{"formula": "cubic Si3GeC4", "sg": "P-43m", "case": "germanium-site indium, 1 out of 4", "xc": "DFT-PBE", "lattice parameter a [Å]": 4.466, "mean distance between the dopant and its 4 nearest neighbours [Å]": 2.152, "volume change per atom [%]": 2.141}
{"formula": "cadmium gallium oxide spinel", "case": "gallium-site silicon, 1 out of 8", "xc": "DFT-PBE", "lattice parameter a [Å]": 8.734, "mean distance between the dopant and its 6 nearest neighbours [Å]": 1.851, "volume change per atom [%]": -0.652}
{"formula": "rhombohedral K2ClBr", "sg": "R-3m", "case": "chlorine-site sulfur, 1 out of 7", "xc": "DFT (r2SCAN)", "lattice parameter a [Å]": 4.596, "c-axis length [Å]": 22.14, "mean distance between the dopant and its 6 nearest neighbours [Å]": 3.246, "volume change per atom [%]": 0.704}
{"formula": "monoclinic Ge4S3Se5", "sg": "C2", "xc": "DFT-PBE", "lattice parameter a [Å]": 11.24, "lattice parameter b [Å]": 5.926, "c-axis length [Å]": 11.11, "density ρ [g/cc]": 3.873, "average nearest-neighbor distance ⟨dNN⟩ [Å]": 2.320, "β (conventional cell) [deg]": 115.0}
{"formula": "InGa3TeSe3", "sg": "P3m1", "case": "Ge substituting for In, 1 in 4", "xc": "PBE+D3(BJ)", "lattice parameter a [Å]": 3.902, "c-axis length [Å]": 16.21, "mean distance between the dopant and its 4 nearest neighbours [Å]": 2.626, "volume change per atom [%]": -0.803}
{"formula": "hexagonal thallous arsenate", "sg": "P6_3", "case": "arsenic-site tin, 1 out of 4", "xc": "DFT-PBE", "lattice parameter a [Å]": 9.175, "c-axis length [Å]": 5.414, "mean distance between the dopant and its 4 nearest neighbours [Å]": 1.984, "volume change per atom [%]": 2.187}
{"formula": "tetragonal strontium titanium trioxide", "sg": "I4/mcm", "case": "titanium-site zirconium, 1 out of 8", "xc": "DFT-PBEsol", "lattice parameter a [Å]": 5.545, "c-axis length [Å]": 7.877, "mean distance between the dopant and its 6 nearest neighbours [Å]": 2.056, "volume change per atom [%]": 2.578}
{"formula": "rocksalt barium monosulfide", "sg": "Fm-3m", "case": "sulfur-site nitrogen, 12.5% N substitution", "xc": "DFT-PBE", "lattice parameter a [Å]": 6.357, "mean distance between the dopant and its 6 nearest neighbours [Å]": 3.082, "volume change per atom [%]": -3.314}
{"formula": "cubic ScNi3", "sg": "Pm-3m", "case": "nickel-site cobalt, 8.33% Co substitution", "xc": "DFT-PBEsol", "lattice parameter a [Å]": 3.654, "mean distance between the dopant and its 12 nearest neighbours [Å]": 2.582, "volume change per atom [%]": -0.019}
{"formula": "monoclinic Ga3AlO6", "sg": "Cm", "case": "gallium-site scandium (site 3 of 3), 1 out of 9", "xc": "DFT-PBEsol", "lattice parameter a [Å]": 12.05, "lattice parameter b [Å]": 3.015, "c-axis length [Å]": 5.900, "mean distance between the dopant and its 4 nearest neighbours [Å]": 1.963, "volume change per atom [%]": 1.295}
{"formula": "Ti6AlSiC4", "sg": "P-6m2", "xc": "DFT (r2SCAN)", "lattice parameter a [Å]": 3.070, "c-axis length [Å]": 18.14}
{"formula": "monoclinic SnSi5C6", "sg": "Cm", "xc": "DFT-PBEsol", "lattice parameter a [Å]": 11.75, "lattice parameter b [Å]": 3.150, "c-axis length [Å]": 7.531, "β (conventional cell) [deg]": 105.6}
{"formula": "Ba2TiO4", "sg": "I4/mmm", "xc": "DFT-PBEsol", "lattice parameter a [Å]": 3.996, "c-axis length [Å]": 13.29}
{"formula": "cubic aluminium nitride", "sg": "F-43m", "case": "nitrogen-site selenium, 1 out of 16", "xc": "DFT (r2SCAN)", "lattice parameter a [Å]": 4.441, "mean distance between the dopant and its 4 nearest neighbours [Å]": 2.323, "volume change per atom [%]": 5.151}
{"formula": "trigonal Mo4S3Se2Te3", "sg": "P3m1", "case": "tellurium-site bismuth (site 2 of 3), 1 out of 9", "xc": "PBE+D3(BJ)", "lattice parameter a [Å]": 3.291, "c-axis length [Å]": 25.79, "mean distance between the dopant and its 3 nearest neighbours [Å]": 2.874, "volume change per atom [%]": 0.068}
{"formula": "orthorhombic MgZn3O4", "sg": "Amm2", "xc": "DFT-PBE", "lattice parameter a [Å]": 3.292, "lattice parameter b [Å]": 7.913, "c-axis length [Å]": 7.890, "density ρ [g/cc]": 4.596, "average nearest-neighbor distance ⟨dNN⟩ [Å]": 1.967, "shortest nearest-neighbor distance [Å]": 1.960}
{"formula": "trigonal Sn2SSeTe2", "sg": "P3m1", "case": "tellurium-site bismuth (site 1 of 2), 1 out of 8", "xc": "PBE+D3(BJ)", "lattice parameter a [Å]": 3.905, "c-axis length [Å]": 12.73, "mean distance between the dopant and its 3 nearest neighbours [Å]": 2.972, "volume change per atom [%]": 2.479}
{"formula": "tetragonal SnGe", "sg": "I-4m2", "xc": "DFT-PBEsol", "lattice parameter a [Å]": 4.315, "c-axis length [Å]": 18.41, "density ρ [g/cc]": 5.560, "average nearest-neighbor distance ⟨dNN⟩ [Å]": 2.612, "average nearest-neighbor distance around Ge (CN = 4) [Å]": 2.573}
{"formula": "rhombohedral SnSi3", "sg": "R3m", "case": "silicon-site arsenic (next to 3 Si and 1 Sn), in-plane biaxial strain of +3%, (0001) orientation (pseudocubic {111}), 1-in-21 substitution", "xc": "DFT-PBEsol", "lattice parameter a [Å]": 4.156, "c-axis length [Å]": 19.54, "mean distance between the dopant and its 4 nearest neighbours [Å]": 2.620, "volume change per atom [%]": -0.270}
{"formula": "aluminium arsenide", "xc": "DFT (r2SCAN)", "lattice parameter a [Å]": 5.676, "density ρ [g/cc]": 3.701, "average nearest-neighbor distance ⟨dNN⟩ [Å]": 2.458, "average nearest-neighbor distance around As (CN = 4) [Å]": 2.458, "lab value": "a = 5.662 Å (sphalerite, 298 K), density 3.73 g/cm³ (300 K)"}
{"formula": "trigonal Hg3Zn3Se5Te", "sg": "P3m1", "xc": "DFT-PBEsol", "lattice parameter a [Å]": 4.185, "c-axis length [Å]": 20.94}
{"formula": "KCNS", "sg": "Pbcm", "xc": "DFT (r2SCAN)", "lattice parameter a [Å]": 6.700, "lattice parameter b [Å]": 6.663, "c-axis length [Å]": 7.515, "density ρ [g/cc]": 1.924, "average nearest-neighbor distance ⟨dNN⟩ [Å]": 1.737, "shortest nearest-neighbor distance [Å]": 1.181, "lab value": "a = 6.66, b = 6.635, c = 7.58 Å (diffraction, on the paper's own axes), density 1.886 g/cm³ (printed as relative density)"}
{"formula": "tetragonal Ta2NbC3", "sg": "I4/mmm", "xc": "DFT-PBEsol", "lattice parameter a [Å]": 3.142, "c-axis length [Å]": 13.35}
{"formula": "trigonal SnGe2SeTe2", "sg": "P3m1", "case": "tellurium-site iodine (3-fold site), 1 out of 8", "xc": "DFT-PBEsol", "lattice parameter a [Å]": 4.178, "c-axis length [Å]": 10.61, "mean distance between the dopant and its 3 nearest neighbours [Å]": 3.042, "volume change per atom [%]": 0.866}
{"formula": "L11 NiCu", "sg": "R-3m", "xc": "DFT-PBEsol", "lattice parameter a [Å]": 2.470, "c-axis length [Å]": 12.20, "density ρ [g/cc]": 9.448, "average nearest-neighbor distance ⟨dNN⟩ [Å]": 2.470, "shortest nearest-neighbor distance [Å]": 2.470}
{"formula": "orthorhombic HfTi2N3", "sg": "Immm", "xc": "DFT-PBE", "lattice parameter a [Å]": 3.091, "lattice parameter b [Å]": 4.373, "c-axis length [Å]": 9.262, "density ρ [g/cc]": 8.390, "average nearest-neighbor distance ⟨dNN⟩ [Å]": 2.149, "shortest nearest-neighbor distance [Å]": 2.130}
{"formula": "cesium hydrogen fluoride", "case": "(100)-oriented film, around 9 Å in thickness, indices relative to the ordered structure's axes", "xc": "DFT-PBEsol", "lattice parameter a [Å]": 6.107, "lattice parameter b [Å]": 7.705, "thickness between the outermost atoms [Å]": 7.370}
{"formula": "tetragonal Ni2TlS2", "sg": "I4/mmm", "case": "nickel-site manganese, 1 out of 10", "xc": "DFT-PBEsol", "lattice parameter a [Å]": 3.708, "c-axis length [Å]": 12.66, "mean distance between the dopant and its 4 nearest neighbours [Å]": 2.181, "volume change per atom [%]": 0.482}
{"formula": "ScAlN2", "sg": "P3m1", "case": "Cd substituting for Al, 16.7% Cd", "xc": "DFT-PBE", "lattice parameter a [Å]": 3.419, "c-axis length [Å]": 5.124, "mean distance between the dopant and its 4 nearest neighbours [Å]": 2.297, "volume change per atom [%]": 3.042}
{"formula": "Li2NbAsO6", "sg": "R3", "case": "Sn substituting for As, 1 in 4", "xc": "DFT-PBE", "lattice parameter a [Å]": 5.154, "c-axis length [Å]": 14.38, "mean distance between the dopant and its 6 nearest neighbours [Å]": 2.096, "volume change per atom [%]": 3.238}
{"formula": "diantimony triselenide", "case": "2D sheet", "xc": "DFT-PBEsol", "lattice parameter a [Å]": 3.970, "lattice parameter b [Å]": 9.970, "thickness between the outermost atoms [Å]": 6.008}
{"formula": "tetragonal Mg2SnSiN4", "sg": "I-4", "xc": "DFT (LDA)", "lattice parameter a [Å]": 4.670, "c-axis length [Å]": 8.757}